1. tetragonal AsIO$_{2}$Th$_{2}$ (No. 99): HSE03 calculated smallest direct gap 0.605 eV
2. HfO2 (P42/nmc), +2% biaxial strain in the (110) plane: GW (G₀W₀@PBE) calculated smallest direct gap 6.310 eV [expt.: unstrained HfO2 (phase not stated): smallest direct gap 5.9 eV]
3. MgSc2C2 (P-6m2): AM05 (remark: doubtful: the gap is so narrow that the bands may be crossed or inverted) calculated smallest direct gap 0.178 eV
4. CoAl2O4 (Fd-3m), +1.2% biaxial strain in the (001) plane: DFT-HSE06 calculated smallest direct gap 5.163 eV, highest spin moment of any atom 2.502 μB [expt.: CoAl2O4 (Fd-3m): band gap 3.9 eV (powder, nanostructure, diffuse reflectance); unstrained CoAl2O4 (spinel, Fd-3m): ordered moment 1.9 μB (for Co, collinear, along [001])]